DFT results

[PBEsol] BrLi3O (space group Pm-3m, #221), at the lattice parameters of Li3OCl: mean distance to the nearest neighbour = 2.079 Å, mean distance from the Br site to its 12 nearest neighbours = 2.716 Å
[PBEsol] cesium rubidium chloride CsRbCl2 (space group P-3m1, #164), +2% (0001) biaxial strain: strain normal to the (0001) plane = -1.356 %
[r2SCAN] strontium titanium bismuth oxide Sr2TiBiO6 (space group Fm-3m, #225): density of states within about 0.2 eV of the Fermi level = 0.187 states/eV per atom
[GFN1-xTB (tight binding)] O2Ti (anatase), -0.75% axial strain in the [001] direction (remark: without LO-TO splitting): top optical phonon = 534 cm⁻¹ [experiment: unstrained O2Ti (anatase, I41/amd): highest zone-centre phonon = 639 cm⁻¹ (powder, Raman)]
[PBE] cadmium tin selenide Cd6SnSe7 (space group I4/mmm, #139): density = 6.610 g/cm³, mean distance to the nearest neighbour = 2.845 Å, lattice constant a = 4.090 Å, lattice constant c = 40.42 Å, mean distance from the Cd site to its 6 nearest neighbours = 2.888 Å
[PW91] GeMo2Si5V (space group I4mm, #107): density of states within about 0.2 eV of the Fermi level = 0.282 states/eV per atom
[PBEsol] titanium chromium nitride TiCrN2 (space group Fd-3m, #227): net moment = 0.51 μB per atom
[PBEsol+D3(BJ)] gallium aluminum nitride GaAl2N3 (space group Immm, #71), +1.6% axial strain in the [100] direction: hole mass (harmonic mean over directions) = 0.719 m_e
[AM05] potassium lanthanum ruthenium oxide KLaRu2O6 (space group P4/mmm, #123), shear strain of +1.2% between the [110] and [001] directions (remark: doubtful): largest spin moment on one atom = 0.004 μB
[r2SCAN] hafnium niobium oxide Hf2NbO6 (space group P-3m1, #164), (0001)-plane biaxial strain: +3%, cell clamped out of plane: mean distance to the nearest neighbour = 2.197 Å, shortest distance from O to its first shell of neighbours = 2.186 Å, longest distance from O to its first shell of neighbours = 2.577 Å
[r2SCAN+D4] AsGa4P3 (space group Amm2, #38): shear modulus (Hill average) = 55.82 GPa, Young's modulus (Hill average) = 137.8 GPa, Poisson's ratio (Hill average) = 0.234, Vickers hardness (empirical estimate) = 8.429 GPa, longitudinal speed of sound in a polycrystal = 5.977 km/s
[PBEsol] CN2Ta3 (space group Imm2, #44): lattice constant a = 5.822 Å, lattice constant b = 9.003 Å, lattice constant c = 5.257 Å, density = 14.05 g/cm³, mean distance to the nearest neighbour = 2.086 Å, shortest distance from Ta to its first shell of neighbours = 2.036 Å